Calculated properties

Al3P2N [P3m1] was studied in LDA (remark: without LO-TO splitting), where its maximum zone-center phonon frequency (no LO-TO splitting) equals 683 cm^-1.

Within r2SCAN, hcp strontium (remark: without LO-TO splitting) is found to have a maximum zone-center phonon frequency (no LO-TO splitting) of 92 cm^-1.

Within PET-OMAD-S (machine-learned potential), B2 YIr (remark: without LO-TO splitting) is found to have a maximum zone-center phonon frequency (no LO-TO splitting) of 152 cm^-1.

Within PBEsol, rhombohedral LiCoTe2 [R-3m] (remark: without LO-TO splitting) is found to have a maximum zone-center phonon frequency (no LO-TO splitting) of 247 cm^-1.

Within GFN1-xTB (tight binding), trigonal In2GaN3 [P-3m1] (remark: without LO-TO splitting) is found to have a maximum zone-center phonon frequency (no LO-TO splitting) of 356 cm^-1.

Within LDA, rocksalt lithium hydride (remark: without LO-TO splitting) is found to have a maximum zone-center phonon frequency (no LO-TO splitting) of 649 cm^-1. As measured, LiH (Fm-3m) has a highest zone-centre phonon of 592 cm⁻¹ (zone-centre TO phonon).

Within rSCAN, Al2AsSb [P-4m2] (remark: without LO-TO splitting) is found to have a maximum zone-center phonon frequency (no LO-TO splitting) of 365 cm^-1.

Within PBEsol, L12 TiPd3 [Pm-3m] (remark: without LO-TO splitting) is found to have a maximum zone-center phonon frequency (no LO-TO splitting) of 219 cm^-1.

Within PET-MAD-S 1.6 (machine-learned potential), hcp rhenium (under biaxial strain of +3% in the (10-10) plane, other dimensions fixed) (remark: without LO-TO splitting) is found to have a maximum zone-center phonon frequency (no LO-TO splitting) of 121 cm^-1.

fluorite-type lutetium dihydride ((001) biaxial strain, ε = +2.25%) was studied in LDA (remark: without LO-TO splitting), where its maximum zone-center phonon frequency (no LO-TO splitting) equals 1203 cm^-1. Experimentally, unstrained LuH2 (Fm-3m) has a highest zone-centre phonon of 1200 cm⁻¹ (powder, Raman spectroscopy).

tetragonal molybdenum monoboride was studied in PBEsol (remark: without LO-TO splitting), where its maximum zone-center phonon frequency (no LO-TO splitting) equals 672 cm^-1.

α-dilithium oxide ((001) biaxial strain, ε = +2%) was studied in PBEsol (remark: without LO-TO splitting), where its maximum zone-center phonon frequency (no LO-TO splitting) equals 539 cm^-1. In experiments on unstrained Li2O (antifluorite, Fm-3m), the highest zone-centre phonon is 520 cm⁻¹ (powder, Raman spectroscopy).